Computed values

GGA-PBE predicts that BaO6PbZr2 (P4/mmm, no. 123) (under an applied pressure of 5 GPa) has an average volume per atom of 14.6 Å^3/atom.
GGA-PBEsol gives AuCdPb8 (C222, no. 21) an average volume per atom of 28.9 Å^3/atom.
GGA-PBEsol predicts that CdO2Zn (Cm, no. 8) has an average volume per atom of 13.9 Å^3/atom.
MACE-MPA-0 (machine-learned potential) gives Ac2SnZn (Fm-3m, no. 225) (-0.5% (001) biaxial strain) an average volume per atom of 32.5 Å^3/atom.
GGA-PBEsol predicts that wurtzite MgTe (+1% axial strain in the [1-100] direction) has an average volume per atom of 33.5 Å^3/atom. Experimentally, unstrained MgTe (P63mc) has a volume of 33.00 Å³/atom (diffraction).
GFN1-xTB (tight binding) predicts that AsGaInP (R3m, no. 160) (+0.75% axial strain in the [0001] direction) has an average volume per atom of 24.5 Å^3/atom.
PBE+D3(BJ) predicts that HfS7SeSn3 (P3m1, no. 156) (under an applied pressure of 6 GPa) has an average volume per atom of 20.1 Å^3/atom.
GGA-PBEsol predicts that Al4Ni3 (C2/m, no. 12) (-1% axial strain in the [010] direction) has an average volume per atom of 14.0 Å^3/atom.